{"formula": "AgAu2Sn4", "sg": "R-3m", "xc": "WC", "DOS within ~0.2 eV of EF [states/eV per atom]": 0.414}
{"formula": "AsMgP", "sg": "C222", "case": "[001]–[010] shear strain: +1.5%", "xc": "DFT (r2SCAN)", "calculated band-gap energy [eV]": 1.37}
{"formula": "Mo3Se3Te5V", "sg": "P3m1", "xc": "PBEsol+DMFT", "maximum dynamically screened moment of a d shell in the paramagnetic state [μB]": 0.746, "maximum instantaneous local moment of a d shell [μB]": 1.967, "QP mass enhancement": 1.740}
{"formula": "ordered CaZn2S2.5Te0.5", "sg": "P3", "xc": "DFT (r2SCAN)", "calculated band-gap energy [eV]": 2.37}
{"formula": "Co5Si4W", "sg": "P4/mmm", "xc": "DFT (r2SCAN)", "calculated band-gap energy [eV]": 0.00}
{"formula": "orthorhombic O3W", "sg": "Pbcn", "case": "-1% isotropic strain within the (001) plane", "xc": "DFT-PBEsol", "electron effective mass m* [m₀]": 0.37, "expt.": "unstrained O3W (P21/c): electron mass 0.9 m_e (298 K, approximate value)"}
{"formula": "AuO2Sr", "sg": "Cmmm", "xc": "DFT (r2SCAN)", "remark": "doubtful: two programs disagree under PBEsol", "mean nearest-neighbour (NN) spacing [Å]": 2.189}
{"formula": "Ge6SSeTe4", "sg": "P-3m1", "xc": "revTPSS", "remark": "doubtful: the gap is so narrow that the bands may be inverted", "electron effective mass m* [m₀]": 0.09}
{"formula": "LaGa2", "sg": "P6/mmm", "case": "-2% uniaxial strain along [1-100]", "xc": "DFT (r2SCAN)", "a [Å]": 4.234, "c lattice constant [Å]": 4.516, "calculated density [g/cm³]": 6.515, "mean nearest-neighbour (NN) spacing [Å]": 2.733, "distance from gallium to the closest atom in its first coordination shell [Å]": 2.443, "maximum distance from Ga to its first-shell neighbors [Å]": 2.468, "expt.": "unstrained LaGa2 (AlB2 type, P6/mmm): a = 4.32, c = 4.416 Å"}
{"formula": "Ta2Ru4CoNi", "sg": "P4/mmm", "xc": "LAK", "DOS within ~0.2 eV of EF [states/eV per atom]": 0.908}
{"formula": "SrC4O4", "sg": "I41/amd", "xc": "hybrid DFT (HSE06)", "calculated density [g/cm³]": 2.418, "mean nearest-neighbour (NN) spacing [Å]": 1.386, "a [Å]": 7.278, "c lattice constant [Å]": 10.35, "mean distance d_avg of the 4 nearest atoms from the Sr site [Å]": 2.532, "expt.": "a = 7.21, c = 10.338 Å (SrADC type, tetragonal, 300 K, X-ray diffraction)"}
{"formula": "C4H7BrINTe2", "sg": "Cc", "case": "+2% uniaxial strain parallel to [001]", "xc": "r2SCAN+SOC", "directionally averaged hole effective mass (harmonic mean) [m₀]": 2.535}
{"formula": "B3TaTiV", "sg": "Imm2", "xc": "PET-OMat-S (machine-learned potential)", "Voigt–Reuss–Hill shear modulus [GPa]": 107.1, "Young's modulus (Voigt–Reuss–Hill average) [GPa]": 276.5, "Hill-averaged Poisson ratio": 0.291, "aggregate compressional wave velocity VP [km/s]": 6.854, "vt (polycrystal) [km/s]": 3.724, "Debye temperature (elastic) [K]": 553.1}
{"formula": "B4CCl6O", "sg": "R3m", "case": "[0001]–[11-20] shear strain: +3%", "xc": "PET-OMAD-S+D3(BJ) (machine-learned potential)", "strain energy [meV per atom]": 0.099, "shear stress σs [GPa]": 0.068}
{"formula": "CdNi2Ta", "sg": "P4/mmm", "xc": "mBEEF", "calculated band-gap energy [eV]": 0.00}
{"formula": "ordered Cd0.5Hg0.5Se", "sg": "R3m", "xc": "Stillinger-Weber (force field)", "Voigt–Reuss–Hill shear modulus [GPa]": 24.40, "Young's modulus (Voigt–Reuss–Hill average) [GPa]": 63.40, "elastic constant C11 [GPa]": 88.17, "elastic constant C12 [GPa]": 36.12, "elastic constant C13 [GPa]": 33.42, "elastic constant C33 [GPa]": 90.95}
{"formula": "C6H14CuN4O12", "sg": "P-1", "xc": "BEEF-vdW", "net spin moment [μB per atom]": 0.03}
{"formula": "CuRuW", "sg": "I4mm", "case": "in the unit cell of NbRuCu", "xc": "r2SCAN+rVV10", "DOS within ~0.2 eV of EF [states/eV per atom]": 0.649, "average Fermi velocity [10⁵ m/s]": 2.612, "spin polarization near EF [%]": 20.75, "largest atomic spin magnetic moment [μB]": 0.471}
{"formula": "CoGe3Ni4Y2", "sg": "P-4m2", "xc": "optB88-vdW", "DOS within ~0.2 eV of EF [states/eV per atom]": 0.863, "spin polarization near EF [%]": -25.25, "largest atomic spin magnetic moment [μB]": 1.432}
{"formula": "MoPt3Si5", "sg": "P3m1", "xc": "r2SCAN+rVV10", "average volume per atom [Å^3/atom]": 16.1}
{"formula": "B2S4Sr", "sg": "Cccm", "xc": "hybrid DFT (HSE06)", "calculated band-gap energy [eV]": 3.49}
{"formula": "Ba3O9Rh2Sr", "sg": "P-3m1", "xc": "DFT-PBEsol", "DOS within ~0.4 eV of EF [states/eV per atom]": 0.483, "spin polarization near EF [%]": -38.98, "largest atomic spin magnetic moment [μB]": 0.844}
{"formula": "N8Si5Zr", "sg": "I-4", "xc": "DFT (LDA)", "average volume per atom [Å^3/atom]": 10.3}
{"formula": "F6HgZr", "sg": "P-31c", "xc": "SevenNet-l3i5 (machine-learned potential)", "average volume per atom [Å^3/atom]": 18.1}